Pt2AgIn (P4/mmm) was studied in MACE-MPA-0 (machine-learned potential), where its heat of formation equals -0.24 eV/atom.
L10 VPt was studied in vdW-DF-cx (remark: doubtful: it includes the strain energy of another functional's geometry), where its heat of formation equals -0.58 eV/atom.
orthorhombic Al1 Ga1 Hf2 In2 Ti2 (Pmm2) (superlattice with a 2 + 2 repeat) was studied in PET-OMat-S (machine-learned potential), where its heat of formation equals -0.28 eV/atom.
Within MS1, rhombohedral Pt3 Zn2 (R-3m) (remark: doubtful: it includes the strain energy of another functional's geometry) is found to have a heat of formation of -0.17 eV/atom.
Within BEEF-vdW, tetragonal Co2 Si2 Ti1 (I4/mmm) is found to have a heat of formation of -0.57 eV/atom.
Within r2SCAN meta-GGA, Ta4V2FeRu (P4/mmm) (2 + 2 superlattice) (remark: doubtful) is found to have a heat of formation of -0.20 eV/atom.
Within MACE-MPA-0 (machine-learned potential), orthorhombic Ge1 Ir1 (Pnma) is found to have a heat of formation of -0.33 eV/atom. In experiments on it, the formation enthalpy is -66.21 kJ/mol (direct synthesis calorimetry).
tetragonal Co3 Ga1 Sc2 Zr2 (P4/mmm) (superlattice with a 4 + 4 repeat) was studied in GGA-PBEsol, where its heat of formation equals -0.40 eV/atom.
Sr2Cu2AlGaN2 (P4mm) (1 + 1 superlattice) was studied in TPSS (remark: doubtful: it includes the strain energy of another functional's geometry), where its heat of formation equals -0.45 eV/atom.
Within MS2, CuIrAl4 (Pmmn) (2 + 2 superlattice) (remark: doubtful: it includes the strain energy of another functional's geometry) is found to have a heat of formation of -0.39 eV/atom.
Within r2SCAN meta-GGA, rhombohedral Cd1 Mg1 O2 Sc4 (R-3m) (superlattice with a 1 + 1 repeat) is found to have a heat of formation of -1.65 eV/atom.
Within DFT-LDA, orthorhombic Ba1 Mg1 Si2 Sr1 Zn1 (Pmm2) (superlattice with a 1 + 1 repeat) (remark: doubtful: it includes the strain energy of another functional's geometry) is found to have a heat of formation of -0.39 eV/atom.
Within MACE-MPA-0 (machine-learned potential), Cu3Ag3In2 (R-3m) (2 + 2 superlattice) is found to have a heat of formation of 0.03 eV/atom.
cubic Ca2 Ge1 O6 Si1 (Fm-3m) (superlattice with a 1 + 1 repeat) was studied in HSE06 hybrid DFT, where its heat of formation equals -2.58 eV/atom.
rhombohedral O4 Pd1 Pt1 Zn2 (R-3m) (superlattice with a 1 + 1 repeat) was studied in MACE-MPA-0 (machine-learned potential), where its heat of formation equals -0.90 eV/atom.
Within SevenNet-l3i5 (machine-learned potential), Mg2YLuAu4Zn4 (P2/m) (1 + 1 superlattice) is found to have a heat of formation of -0.56 eV/atom.
tetragonal Co1 Nb1 Ti1 W1 (P4mm) was studied in GGA-PBEsol, where its heat of formation equals -0.12 eV/atom.
Within DFT-LDA, orthorhombic Al2 Ru1 (Pnma) (remark: doubtful: it includes the strain energy of another functional's geometry) is found to have a heat of formation of -0.60 eV/atom.
orthorhombic Pt1 Rh1 V10 (Pmmm) (superlattice with a 1 + 1 repeat) was studied in r2SCAN meta-GGA, where its heat of formation equals -0.30 eV/atom.
monoclinic Fe7 Hf2 (C2/m) was studied in PET-OMat-S (machine-learned potential), where its heat of formation equals -0.19 eV/atom.
trigonal Mg2 Pb1 Se2 Sn1 Te2 (P3m1) (superlattice with a 2 + 2 repeat) was studied in r2SCAN meta-GGA, where its heat of formation equals -0.79 eV/atom.
Within GGA-PBEsol, CaYSeS (P4/mmm) (3 + 3 superlattice) is found to have a heat of formation of -2.05 eV/atom.
tetragonal Al1 Nb1 (P4/mmm) was studied in RPA@r²SCAN, where its heat of formation equals -0.32 eV/atom.
orthorhombic Cd2 Hg1 Se2 Te1 (Imm2) was studied in PET-MAD-S 1.6 (machine-learned potential), where its heat of formation equals -0.55 eV/atom.
hexagonal Ba1 Ca1 Ge2 Hg2 (P-6m2) (superlattice with a 2 + 2 repeat) was studied in GGA-PBEsol, where its heat of formation equals -0.55 eV/atom.
tetragonal Fe1 Ge2 La2 Ru1 (P-4m2) (superlattice with a 1 + 1 repeat) was studied in DFT-LDA (remark: doubtful: it includes the strain energy of another functional's geometry), where its heat of formation equals -0.60 eV/atom.
Within r²SCAN+SOC, Y2RuZnB (P4/mmm) (remark: doubtful: it includes the strain energy of another functional's geometry) is found to have a heat of formation of -0.34 eV/atom.
rhombohedral As1 Bi1 Hg4 Sr1 (R3m) (superlattice with a 1 + 1 repeat) was studied in LAK (remark: doubtful: it includes the strain energy of another functional's geometry), where its heat of formation equals 0.03 eV/atom.
Within HSE06 hybrid DFT, tetragonal Cu2 P2 Si1 Sn1 Zr2 (P-4m2) is found to have a heat of formation of -0.69 eV/atom.
tetragonal Co1 Ni1 Pt4 (P4/nmm) was studied in GGA-PBEsol, where its heat of formation equals -0.08 eV/atom.
orthorhombic P4 Sc2 Ti3 Zr3 (Pmn2₁) (superlattice with a 2 + 2 repeat) was studied in HSE06 hybrid DFT, where its heat of formation equals -1.14 eV/atom.
Zr2Ir3Ni3 (Pmmm) was studied in BLYP (remark: doubtful: it includes the strain energy of another functional's geometry), where its heat of formation equals -0.60 eV/atom.